| formula | space group | system | functional | remark | result | measured |
|---|---|---|---|---|---|---|
| NiCd₄ | I4/mmm | - | DFT (r2SCAN) | - | density of states N(E) averaged over approximately E_F ± 0.2 eV 0.454 states/eV per atom | - |
| CoAgCu₆ | P4/mmm | -2% (001) biaxial strain | DFT (PBEsol) | - | density of states N(E) averaged over approximately E_F ± 0.2 eV 0.617 states/eV per atom; spin polarisation in the vicinity of the Fermi level -61.77 %; maximum site-projected spin moment 1.336 μB | - |
| MnFe₃ | Pm3̄m | - | DFT (r2SCAN) | doubtful | density of states N(E) averaged over approximately E_F ± 0.2 eV 1.475 states/eV per atom; Fermi-surface average of v_F 2.918 10⁵ m/s | - |
| RhCo3 | Pmm2 | +3% uniaxial strain along [001] | DFT (PBE) | - | density of states N(E) averaged over approximately E_F ± 0.2 eV 1.071 states/eV per atom; Fermi-surface average of v_F 2.811 10⁵ m/s; spin polarisation in the vicinity of the Fermi level -34.51 %; maximum site-projected spin moment 1.782 μB; E_strained − E_unstrained 8.324 meV atom⁻¹; tension-positive uniaxial stress 7.420 GPa | - |
| Co₃Au₃Sn₂ | Amm2 | - | r2SCAN+rVV10 | - | density of states N(E) averaged over approximately E_F ± 0.2 eV 0.597 states/eV per atom; spin polarisation in the vicinity of the Fermi level -48.11 %; maximum site-projected spin moment 1.843 μB | - |
| AgAl₃ | Cmmm | - | DFT (PBE) | - | density of states N(E) averaged over approximately E_F ± 0.2 eV 0.341 states/eV per atom; Fermi-surface average of v_F 10.54 10⁵ m/s | - |
| LuAg | Pm-3m | - | DFT (LDA) | - | density of states N(E) averaged over approximately E_F ± 0.2 eV 0.549 states/eV per atom; Fermi-surface average of v_F 6.124 10⁵ m/s | - |
| CsCl-type CaHg | Pm3̄m | - | WC+SOC | doubtful | density of states N(E) averaged over approximately E_F ± 0.2 eV 0.632 states/eV per atom; Fermi-surface average of v_F 6.104 10⁵ m/s | - |
| InMnO3 | P63/mmc | spins ferromagnetic | DFT (r2SCAN) | - | density of states N(E) averaged over approximately E_F ± 0.2 eV 0.100 states/eV per atom; spin polarisation in the vicinity of the Fermi level 99.92 %; maximum site-projected spin moment 3.269 μB | InMnO3 (P63cm): ordered moment = 3.25 μB (for Mn, at 1.5 K, by neutron diffraction, on a powder) |
| CaIn | Pm-3m | -1% uniaxial strain along [111] | PW91 | - | density of states N(E) averaged over approximately E_F ± 0.2 eV 0.488 states/eV per atom; Fermi-surface average of v_F 8.921 10⁵ m/s; E_strained − E_unstrained 0.702 meV atom⁻¹; tension-positive uniaxial stress -0.788 GPa | - |
| Co₂Ag₂In₃Al₃ | Pm | - | vdW-DF-C09 | doubtful | density of states N(E) averaged over approximately E_F ± 0.2 eV 0.335 states/eV per atom | - |
| Li₂MgIn | Fm3̄m | - | DFT (PBEsol) | - | density of states N(E) averaged over approximately E_F ± 0.2 eV 0.302 states/eV per atom; Fermi-surface average of v_F 10.01 10⁵ m/s; direction-averaged Drude plasma frequency 6.627 eV; direction-averaged ρλ 11.32 10⁻¹⁶ Ω m² | - |